Within SevenNet-l3i5 (machine-learned potential), Ba2GaSn (space group Amm2) is found to have a cell volume per atom of 39 Å³ per atom.
Within HSE06 hybrid DFT, Mg2Se3S (space group Pm) is found to have a CBM effective mass of 0.21 m_0.
When unstrained NbC (Fm-3m) is measured, the zone-centre TO phonon is 17 THz (zone-centre optical mode, TO and LO not distinguished). cubic niobium carbide (+2.25% strain along [111], no Poisson relaxation) was studied in PET-MAD-S 1.6 (machine-learned potential) (remark: without LO-TO splitting), where its ω_max(Γ) equals 412 cm^-1.
Within r2SCAN meta-GGA, Pb3CdS2Se2 (space group R3m) (uniaxial strain ε = -3% along [11-20]) is found to have a theoretical lowest direct bandgap of 0.900 eV.
ZnPbSb2 (space group I-42d) was studied in GGA-PBEsol, where its theoretical band gap equals 0.0 eV.
Bi2Te2Se (space group Immm) was studied in DFT-LDA, where its lowest q = 0 optical phonon frequency ν_opt (minus sign if imaginary) equals -30.18 cm^-1.
Na2TiCrS4 (space group P2/m) (in the unit cell of Na2TiCrSe4) was studied in WC (remark: doubtful), where its electronic DOS in a window of about ±0.2 eV centered on the Fermi energy equals 0.421 states/eV per atom.
Within GGA-PBEsol, Ag3PdAuSn (space group P1) is found to have an electronic DOS in a window of about ±0.4 eV centered on the Fermi energy of 0.322 states/eV per atom, a VRH shear modulus G of 26.61 GPa, an aggregate Young's modulus Y (VRH) of 74.73 GPa, a maximum zone-centre vibrational frequency of the computational cell of 168.4 cm^-1, a Poisson's ratio from the Hill-averaged bulk and shear moduli of 0.404 and a longitudinal sound velocity vl (polycrystalline) of 3.694 km/s.
Within r2SCAN meta-GGA, GaAlP2 (space group P-4m2) (-2.4% (110) biaxial strain) is found to have a lowest q = 0 optical phonon frequency ν_opt (minus sign if imaginary) of 105.3 cm^-1, a Tr(κL)/3 at 300 K of 48.82 W/mK, a 300 K lattice thermal conductivity (LTC) transverse to the c axis of 55.43 W/mK, a phonon thermal conductivity along the c-axis at 300 K of 35.59 W/mK and a lattice thermal conductivity (κxx + κyy + κzz)/3 at 300 K with one isotope per element of 50.31 W/mK.
TiTaMoAl (space group F-43m) was studied in SOGGA, where its longitudinal sound velocity vl (polycrystalline) equals 5.347 km/s, its transverse wave speed cT in a polycrystalline solid equals 2.496 km/s and its ΘD (elastic) equals 332.7 K.
Within rev-vdW-DF2, zirconium monosulfide (space group P4/nmm) is found to have an electronic DOS in a window of about ±0.2 eV centered on the Fermi energy of 0.680 states/eV per atom.
Within GGA-PBEsol, Sc2InAl3Sb6 (space group Pm) is found to have a cell volume per atom of 25 Å³ per atom.
epsilon-dititanium nitride (space group P42/mnm) (-3% equibiaxial strain in (110), other strain components zero) was studied in MACE-MPA-0 (machine-learned potential) (remark: without LO-TO splitting), where its ω_max(Γ) equals 650 cm^-1.
In the lab, unstrained LuPO4 (I41/amd) shows a volume of 11.44 Å³/atom (298 K, diffraction). zircon-type lutetium phosphate (space group I41/amd) (uniaxial strain ε = -3% along [001]) was studied in r2SCAN meta-GGA, where its cell volume per atom equals 11 Å³ per atom.
zinc blende ZnS (uniaxial strain ε = +3% along [110]) was studied in r2SCAN meta-GGA (remark: doubtful: two programs disagree under PBEsol), where its lattice thermal conductivity (κxx + κyy + κzz)/3 at 300 K with one isotope per element equals 33.84 W/mK.
Within PBE0-1/3, LiCuIn2Se4 (space group I-42m) is found to have a C44 of 27.02 GPa, a maximum zone-centre vibrational frequency of the computational cell of 354.9 cm^-1, a Poisson's ratio from the Hill-averaged bulk and shear moduli of 0.311, a longitudinal sound velocity vl (polycrystalline) of 3.826 km/s, a transverse wave speed cT in a polycrystalline solid of 2.003 km/s and a ΘD (elastic) of 227.5 K.
When ZnSe (zincblende, F-43m) at ambient pressure is measured, the highest zone-centre phonon is 207 cm⁻¹ (Raman scattering). wurtzite zinc selenide (space group P63mc) (at 2 GPa) was studied in PET-OMAD-S (machine-learned potential) (remark: without LO-TO splitting), where its ω_max(Γ) equals 224 cm^-1.
Within GGA-PBEsol, Sc6Ag4AlIn (space group I4/mmm) (in the unit cell of Sc6Cu4AlIn) is found to have a lowest q = 0 optical phonon frequency ν_opt (minus sign if imaginary) of 64.09 cm^-1.
Mn2RhIn (space group F-43m) (in the unit cell of Mn2CoIn) was studied in r2SCAN meta-GGA, where its lowest q = 0 optical phonon frequency ν_opt (minus sign if imaginary) equals 175.1 cm^-1.
TiAgAl (space group P63/mmc) was studied in GGA-PBEsol (remark: without LO-TO splitting), where its ω_max(Γ) equals 312 cm^-1.
Mg6InAl (space group Amm2) was studied in HSE06 hybrid DFT, where its formation energy equals 0.0 eV per atom.
Within SCAN, AgAl (space group Pmma) is found to have an electronic DOS in a window of about ±0.2 eV centered on the Fermi energy of 0.178 states/eV per atom and a mean carrier speed at the Fermi energy of 9.671 10⁵ m/s.
Within MACE-MPA-0 (machine-learned potential), MgLu3O (space group Pm-3m) (remark: without LO-TO splitting) is found to have an ω_max(Γ) of 280 cm^-1.
Within r2SCAN+D3(BJ)-ATM, LiTiIrSi (space group F-43m) is found to have a cell volume per atom of 13 Å³ per atom.
B11 TiAu (space group P4/nmm) was studied in r2SCAN+rVV10 (remark: doubtful: it includes the strain energy of another functional's geometry), where its formation energy equals -0.5 eV per atom.
Sn6AsP5 (space group Cm) was studied in SCAN+rVV10, where its directional harmonic mean hole mass ⟨1/mh*⟩⁻¹ equals 0.203 m_0 and its ΔH_mix relative to SnP (C2/m) and SnAs (C2/m) equals 1.44 meV/atom.
PtPd2Cu (space group P4/mmm) was studied in r2SCAN meta-GGA, where its resistivity ρ at 300 K equals 7 μΩ-cm.
Within r2SCAN meta-GGA, Ba2ScBiO6 (space group R-3) (-1% (0001) biaxial strain) (remark: doubtful; without LO-TO splitting) is found to have an ω_max(Γ) of 729 cm^-1.
Within r2SCAN+D3(BJ)-ATM, Cs2AgAuCd2Se4 (space group C2/m) is found to have a directional harmonic mean hole mass ⟨1/mh*⟩⁻¹ of 0.802 m_0.
Within MS1, La2Au4Zn2GaSn (space group C222) is found to have a theoretical band gap of 0.0 eV.
Within GGA-PBEsol, Na2Sn2O5 (space group C2/m) (remark: without LO-TO splitting) is found to have an ω_max(Γ) of 812 cm^-1.
Ca3PbF8 (space group Pm-3m) (+0.8% (001) biaxial strain) was studied in GGA-PBEsol, where its lowest q = 0 optical phonon frequency ν_opt (minus sign if imaginary) equals 90.68 cm^-1, its average ε∞ equals 2.602, its mean long-wavelength refractive index equals 1.613 and its birefringence (ne − no) equals -0.006.